First-principles data

Crystal	Symmetry	Case	Functional	Bulk modulus [GPa]	experiment
B2 FeRh	-	-	DFT (PBEsol)	228	-
NiAs-type AlAs	P63/mmc	-	MACE-MPA-0 (machine-learned potential)	81	bulk modulus = 73 GPa (NiAs type, high-pressure phase, extrapolated to zero pressure, EDXD)
Li3SbTe4	P-43m	-	DFT (PBE)	6	-
rock-salt YN	Fm-3m	-	r2SCAN meta-GGA	170	-
cubic Mg	Im-3m	-	DFT-LDA	41	Mg (P63/mmc): bulk modulus = 35.6 GPa (experimental value quoted from the AIP Handbook)
monoclinic SnGeSiN<sub>4</sub>	Cm	-	PET-OMAD-S (machine-learned potential)	231	-
TiSiO4	Cmmm	-	DFT (PBEsol)	256	-
orthorhombic Ge<sub>3</sub>SSe<sub>2</sub>	Immm	-	DFT (PBEsol)	68	-
tetragonal ordered AlP<sub>0.8</sub>As<sub>0.2</sub>	I-4m2	-	SevenNet-0 (machine-learned potential)	84	-
NaTaO3	R3c	-	DFT (PBEsol)	137	-
Li2NbTaO6	R-3	R-3 order with 100% unlike pairs	SevenNet-l3i5 (machine-learned potential)	82	-
Au4N3Cl3	C2	-	PET-OMat-S (machine-learned potential)	41	-